{"compound": "Y4N2Se2S", "space_group": "C2/m", "method": "r²SCAN shifted to the HSE06 gap", "refractive index at 589 nm (at 52° from c)": 2.53, "refractive index at 589 nm (at 12° from a)": 2.61, "refractive index at 589 nm (along b)": 2.61}
{"compound": "K2Se3", "space_group": "Cmc21", "method": "r²SCAN+rVV10", "elastic constant (C11) [GPa]": 44.9, "elastic constant (C12) [GPa]": 14.5, "elastic constant (C13) [GPa]": 10.7, "elastic constant (C22) [GPa]": 30.6, "elastic constant (C23) [GPa]": 11.9, "elastic constant (C33) [GPa]": 32.3}
{"compound": "Rh3B", "space_group": "Cmcm", "method": "DFT (r2SCAN)", "shear modulus [GPa]": 84.3, "Young's modulus [GPa]": 227, "Poisson ratio": 0.35, "density [g/cm³]": 11.1, "hydrostatic bulk modulus [GPa]": 249, "universal anisotropy index": 0.14}
{"compound": "Ti2Nb4C3Sb3", "space_group": "C2/c", "method": "DFT (r2SCAN)", "states at the Fermi level per eV per atom of its element (Ti 3d)": 0.48, "states at the Fermi level per eV per atom of its element (Nb 4d)": 0.44, "states at the Fermi level per eV per atom of its element (C 2p)": 0.084, "states at the Fermi level per eV per atom of its element (Sb 5s)": 0.022, "states at the Fermi level per eV per atom of its element (Sb 5p)": 0.22}
{"compound": "Cs2TiO(P2O7)", "space_group": "P212121", "method": "hybrid DFT (HSE06)", "calculated band gap [eV]": 5.56}
{"compound": "Pt3InGa2", "space_group": "P21/m", "method": "DFT (r2SCAN)", "volume [Å³ per atom]": 17.4}
{"compound": "ZrI2Br", "space_group": "Ama2", "method": "r²SCAN+rVV10", "electrons per atom (filled shells, Zr 4d)": 2.8, "band centre from the Fermi level (filled shells, Zr 4d) [eV]": -3.93, "electrons per atom (filled shells, I 5p)": 5.2, "band centre from the Fermi level (filled shells, I 5p) [eV]": -4.05, "electrons per atom (filled shells, Br 4p)": 5.3, "band centre from the Fermi level (filled shells, Br 4p) [eV]": -4.86}
{"compound": "Cs2Eu(CO3)2", "space_group": "R-3m", "method": "r²SCAN shifted to the HSE06 gap", "refractive index at long wavelengths": 1.66, "electronic permittivity": 2.76, "refractive index at 589 nm": 1.69, "birefringence at long wavelengths": 0.125, "birefringence at 589 nm": 0.131, "Abbe number": 24}
{"compound": "La6Rh3C", "space_group": "P21/c", "method": "DFT (r2SCAN)", "volume [Å³ per atom]": 26.9}
{"compound": "Ta2O5", "space_group": "Cm", "method": "GW (G₀W₀@r²SCAN)", "calculated band gap [eV]": 4.94, "experiment": "Ta2O5 (Amm2): band gap = 4.0 eV (powder, diffuse reflectance)"}
{"compound": "C8H9N3O", "space_group": "P-1", "method": "r²SCAN+rVV10", "gap slope with pressure [meV/GPa]": -76.7, "calculated gap slope with log volume [eV]": 0.97, "calculated least direct gap slope with log volume [eV]": 0.85, "hydrostatic bulk modulus [GPa]": 12.6}
{"compound": "AgSn4", "space_group": "P4/nbm", "method": "DFT (r2SCAN)", "states at the Fermi level per eV per atom of its element (Ag 4d)": 0.080, "states at the Fermi level per eV per atom of its element (Sn 5s)": 0.10, "states at the Fermi level per eV per atom of its element (Sn 5p)": 0.46}
{"compound": "AgTa(PO4)2", "space_group": "C2/m", "method": "r²SCAN shifted to the HSE06 gap", "refractive index at long wavelengths": 1.72, "electronic permittivity": 2.97, "refractive index at 589 nm": 1.75, "birefringence at long wavelengths": 0.027, "birefringence at 589 nm": 0.030, "Abbe number": 33}
{"compound": "Pd3Pt3Ga2", "space_group": "Pmmm", "method": "DFT (r2SCAN)", "states at the Fermi level per eV per atom of its element (Pd 4d)": 0.95, "states at the Fermi level per eV per atom of its element (Pt 5d)": 0.95, "states at the Fermi level per eV per atom of its element (Ga 4s)": 0.20, "states at the Fermi level per eV per atom of its element (Ga 4p)": 0.13}
{"compound": "BaLa4Au5", "space_group": "P4/mmm", "method": "DFT (r2SCAN)", "colour CIELAB (L*)": 83, "colour CIELAB (a*)": -6, "colour CIELAB (b*)": 22, "colour CIELAB (C*)": 22}
{"compound": "Mg3Au2Zn2", "space_group": "Cmmm", "method": "DFT (r2SCAN)", "shear modulus [GPa]": 33.3, "Young's modulus [GPa]": 87.9, "Poisson ratio": 0.32, "density [g/cm³]": 8.28, "hydrostatic bulk modulus [GPa]": 79.3, "universal anisotropy index": 0.71}
{"compound": "RbLaGe(CN2)4", "space_group": "I-4", "method": "DFT (r2SCAN)", "nearest neighbours (C–N) [Å]": 1.18, "nearest neighbours (Ge–N) [Å]": 1.83, "nearest neighbours (La–N) [Å]": 2.54, "nearest neighbours (Rb–N) [Å]": 3.28}
{"compound": "BaF3", "space_group": "R-3m", "method": "DFT (r2SCAN)", "electrons per atom (filled shells, Ba 5p)": 5.9, "band centre from the valence band top (filled shells, Ba 5p) [eV]": -8.08, "electrons per atom (filled shells, F 2p)": 5.6, "band centre from the valence band top (filled shells, F 2p) [eV]": -1.04}
{"compound": "AlSe2", "space_group": "C2/m", "method": "r²SCAN+rVV10", "field gradient Vzz (Al) [×10²¹ V/m²]": 1.09, "field gradient's asymmetry (Al)": 0.10, "quadrupole coupling size (Al) [MHz]": 3.87, "highest NQR line (Al) [MHz]": 1.16}
{"compound": "Rb2TlPuCl6", "space_group": "P21/c", "method": "r²SCAN+U", "electrons per atom (filled shells, Rb 4p)": 6.0, "band centre from the valence band top (filled shells, Rb 4p) [eV]": -10.17, "electrons per atom (filled shells, Tl 6s)": 1.9, "band centre from the valence band top (filled shells, Tl 6s) [eV]": -3.91, "electrons per atom (filled shells, Tl 6p)": 0.7, "electrons per atom (filled shells, Pu 6d)": 1.8}
{"compound": "Bi10Mo3O24", "space_group": "C2", "method": "DFT (r2SCAN)", "bulk over shear modulus": 1.97, "longitudinal sound speed [km/s]": 3.63, "transverse sound speed [km/s]": 2.00, "mean sound speed [km/s]": 2.23, "Debye temperature [K]": 265, "minimum lattice thermal conductivity [W/(m K)]": 0.68}
{"compound": "Ca2YbSbBr3", "space_group": "P4/mmm", "method": "r²SCAN+rVV10", "electron effective mass [electron masses]": 0.40}
{"compound": "Ti2Cu2GeSiAs2", "space_group": "P-4m2", "method": "DFT (r2SCAN)", "volume [Å³ per atom]": 14.8}
{"compound": "Sc3MgN", "space_group": "Pm", "method": "DFT (r2SCAN)", "states at the Fermi level per eV per atom of its element (Sc 3d)": 0.81, "states at the Fermi level per eV per atom of its element (N 2p)": 0.044}